formula & symmetry & case & functional & remark & V/N [A^3/atom] & lab value \\
\hline
InGeI2Br & Cm & - & r2SCAN+rVV10+SOC & - & 35 & - \\
Ga$_{2}$Ir$_{2}$MgZn & P$\bar{3}$m1 & - & DFT-PBEsol & - & 14 & - \\
GeI$_{2}$Sr$_{4}$Te & P2/m & uniaxial [100] strain of -1.5% & HISS & - & 39 & - \\
Ca$_{2}$H$_{8}$PdPt & C2/m & - & HSE12+SOC & - & 11 & - \\
Ti2IrSi2 & Immm & - & HISS & - & 14 & - \\
MgO$_{5}$TiZr & Cmc2$_{1}$ & under an applied pressure of 2 GPa & PET-OMat-S+D3(BJ) (machine-learned potential) & - & 12 & - \\
Mo$_{3}$Se$_{8}$W & P$\bar{6}$m2 & uniaxial [11$\bar{2}$0] strain of -0.75% & PET-OMAD-S+D3(BJ) (machine-learned potential) & - & 19 & - \\
Cs$_{3}$Cu$_{2}$P$_{2}$Rb & Pm & - & DFT-PBEsol & - & 31 & - \\
Al$_{4}$As$_{3}$In$_{2}$P$_{3}$ & P3m1 & - & DFT-PBEsol & - & 23 & - \\
pyrite-type titanium(IV) oxide & - & - & SevenNet-l3i5 (machine-learned potential) & - & 10 & TiO2 (P42/mnm): volume = 10.39 Å³/atom (diffraction) \\
OSSc$_{2}$ & R$\bar{3}$m & - & DFT-PBEsol & - & 14 & - \\
AlB3P2As2 & P3m1 & +1% biaxial strain in the (0001) plane & DFT-HSE06 & - & 15 & - \\
Ag$_{2}$BiIn & Pmmn & - & BEEF-vdW & doubtful: it relaxed to a cell whose proportions differ from the given one's by over 8% & 25 & - \\
AgF$_{6}$GaSn & P312 & (11$\bar{2}$0) in-plane biaxial strain of -1% & DFT (LDA) & - & 14 & - \\
Al$_{3}$BN$_{2}$P$_{2}$ & P$\bar{4}$m2 & - & PET-OMAD-S (machine-learned potential) & - & 13 & - \\
Co$_{4}$ScTi & F$\bar{4}$3m & - & WC & - & 12 & - \\
CuHg$_{2}$InS$_{4}$ & Cm & - & HISS & - & 23 & - \\
Ir$_{6}$RuTi & P4/mmm & - & DFT-PBEsol & - & 14 & - \\
MgS$_{2}$Te$_{4}$Zn$_{5}$ & P3m1 & - & DFT-PBEsol & - & 26 & - \\
Mo$_{3}$Ti$_{5}$ & Cmmm & - & r2SCAN+SOC & - & 16 & - \\
Ag$_{5}$BrI$_{4}$ & I4/mmm & - & DFT-r2SCAN & - & 28 & - \\
AlTa$_{2}$Zn & Amm2 & (001) in-plane biaxial strain of +2% & PET-MAD-S 1.6 (machine-learned potential) & - & 16 & - \\
BaO$_{2}$ (barium dioxide) & Cmcm & uniaxial [010] strain of -1.2% & SevenNet-l3i5 (machine-learned potential) & - & 22 & unstrained BaO2 (I4/mmm): volume = 16.52 Å³/atom (diffraction) \\
CrCuTe4 & P2/m & +1.5% biaxial strain in the (100) plane & DFT-HSE06 & - & 28 & - \\
FePdPtTa & I$\bar{4}$m2 & - & DFT (LDA) & - & 14 & - \\
LiCa2PO & P4/mmm & - & DFT-r2SCAN & - & 17 & - \\
HfO$_{6}$Pb$_{2}$Ti & Imm2 & under an applied pressure of 12 GPa & DFT-HSE06 & - & 13 & - \\
As$_{4}$In$_{2}$MgSn & I$\bar{4}$2m & - & SCAN+rVV10 & - & 28 & - \\
Al$_{5}$As$_{4}$Bi$_{3}$In$_{2}$ & R3m & - & DFT-r2SCAN & - & 28 & - \\
cubic dimagnesium germanide & - & - & HISS & - & 22 & - \\
AlB$_{4}$Mo & P6/mmm & uniaxial [1$\bar{1}$00] strain of -1.6% & DFT-PBEsol & - & 8 & - \\
zinc-blende gallium mononitride & - & - & DFT-PBEsol & - & 11 & GaN (P63mc): volume = 11.52 Å³/atom (diffraction) \\